At the r²SCAN+rVV10 level, Al2S3 (aluminum sulfide) [Cmc21] shows an elastic tensor component C44 of 8.4 GPa, an elastic tensor component C55 of 42.5 GPa and an elastic tensor component C66 of 14.3 GPa.
According to DFT (r2SCAN), Sn4CuPd3Ba2 [P-4m2] has an interband ε2 at 3 eV of 5.8 and an interband ε2 at 5 eV of 6.3.
At the DFT (r2SCAN) level, elpasolite AlLiK2F6 shows a Vzz at the K nucleus of 0.00 ×10²¹ V/m², a Vzz at the Li nucleus of 0.00 ×10²¹ V/m², a Vzz at the Al nucleus of 0.00 ×10²¹ V/m², a Vzz at the F nucleus of 6.95 ×10²¹ V/m² and an EFG asymmetry parameter η at the F site of 0.00.
At the DFT (r2SCAN) level, NiCa4Ba2 [I4/mmm] shows a shortest Ca–Ni bond length of 2.68 angstrom and a shortest Ba–Ca bond length of 4.12 angstrom.
At the hybrid DFT (HSE06) level, NpCrSe4 [P2/m] shows a calculated band gap of 0.91 eV.
According to r²SCAN+rVV10, C21H14BrClN2 [P-1] has a Bader partial charge averaged over C sites of 0.05 e, a Bader partial charge averaged over H sites of 0.07 e, a Bader partial charge averaged over N sites of -0.80 e, a Bader partial charge averaged over Br sites of -0.08 e and a Bader partial charge averaged over Cl sites of -0.26 e.
At the DFT (r2SCAN) level, CaLaNi4Sn2 [P-6m2] shows a volume per atom of 19.9 Å3/atom.
At the r²SCAN+U level, Fe2LaCaO6 [Pmn21] shows a volume per atom of 11.5 Å3/atom. Experiment gives Fe2LaCaO6 (P-1) a volume of 12.11 Å³/atom (diffraction).
At the DFT (r2SCAN) level, SnRuHf [Pnma] shows an average volume of hafnium atoms by Bader partitioning of 15.0 Å^3, an average volume of ruthenium atoms by Bader partitioning of 21.0 Å^3 and an average volume of tin atoms by Bader partitioning of 21.4 Å^3.
According to DFT (r2SCAN), Pd2Cr [Pnma] has a resistivity–mean free path product along the worst axis of 18.8 ×10⁻¹⁶ Ω m².
According to r²SCAN+rVV10, Cs8At3Cl4 [C2/m] has a volume per atom of 54.3 Å3/atom.
According to DFT (r2SCAN), Zr2HfYN4 [R3m] has a CIE L* of 95, an a* value of -10, a CIELAB b* of 30 and a chroma C* of 31.
At the DFT (r2SCAN) level, MoTa2Ti6 [P-3] shows a shortest Ti–Mo bond length of 2.66 angstrom and a shortest Ti–Ta bond length of 2.74 angstrom.
At the DFT (r2SCAN) level, Am5CmN6 [C2/m] shows a magnitude of the Am spin magnetic moment with spin-orbit coupling of 5.37 Bohr magnetons, a Cm spin moment magnitude (with SOC) of 6.32 Bohr magnetons, a magnitude of the N spin magnetic moment with spin-orbit coupling of 0.30 Bohr magnetons and a total spin magnetic moment with spin-orbit coupling of 36.00 μB per formula unit.
According to DFT (r2SCAN), Ti2NiIr2AgAl2 [P-4m2] has a magnitude of the Ni spin magnetic moment with spin-orbit coupling of 0.75 Bohr magnetons.
According to DFT (r2SCAN), TiLaAs2 [R-3m] has a resistivity–mean free path product along the worst axis of 32.6 ×10⁻¹⁶ Ω m².
At the DFT (r2SCAN) level, the 151Eu Mössbauer spectrum of Cu6Eu2P5 [I4/mmm] shows a Eu Mössbauer isomer shift with respect to EuF3 of -9.4 mm/s, a quadrupolar coupling constant at the Eu nucleus of 0.60 mm/s, a Vzz at the Eu nucleus of 0.48 ×10²¹ V/m² and an EFG asymmetry parameter η at the Eu site of 0.00.
At the DFT (r2SCAN) level, Sc6Rh2Ag [Immm] shows an interband ε2 at 3 eV of 10 and an interband ε2 at 5 eV of 7.4.
According to DFT (r2SCAN), MgPtAl [Pnma] has a reflectivity (450 nm) of 60 %, a reflectivity (550 nm) of 70 %, a reflectivity (633 nm) of 74 % and a reflectivity (650 nm) of 74 %.
At the DFT (r2SCAN) level, AlNiCa [Pnma] shows a density of states at the Fermi energy of 0.50 per eV per atom.
According to r²SCAN+rVV10, Rb2CuPuBr6 [C2/m] has a volume per atom of 32.8 Å3/atom.
According to hybrid DFT (HSE06), LaRbSiSe4 [P21] has a calculated direct gap Eg^dir of 3.17 eV and a calculated SOC-corrected band gap of 2.99 eV.
At the DFT (r2SCAN) level, Fe3MnZr2 [R-3m] shows a hyperbolic bandwidth of 0.00 eV and an interband ε2 averaged over 800–2500 nm of 40.
According to r²SCAN+U, Co3Sb(PO4)4 [Pm] has a 3d-projected electron count per Co site in the occupied bands of 7.0, an occupied Co 3d band center relative to the valence band maximum of -3.55 eV, a 5s-projected electron count per Sb site in the occupied bands of 0.8, an occupied Sb 5s band center relative to the valence band maximum of -11.36 eV, a 5p-projected electron count per Sb site in the occupied bands of 1.1 and an occupied Sb 5p band center relative to the valence band maximum of -7.91 eV.